Simulation summary

r2SCAN+D4 run on Bi2Na2O2SSe (P4mm) finished: volume = 19.0 Å³/atom
PBEsol run on orthorhombic magnesium silicon nitride (Pna21) finished: theoretical lowest direct band-gap energy E_dir = 4.464 eV [measured: MgSiN2 (Pna21): smallest direct gap 6.35 eV (film, optical transmittance)]
HSE06 run on Mg4BaGe2Si (P4/mmm) (remark: doubtful: it includes the strain energy of another functional's geometry) finished: formation energy from the elements = -0.40 eV per atom
MACE-MPA-0 (machine-learned potential) run on In4HgAs4S (R3m) finished: lowest q = 0 optical phonon frequency ν_opt (minus sign if imaginary) = 19.70 cm⁻¹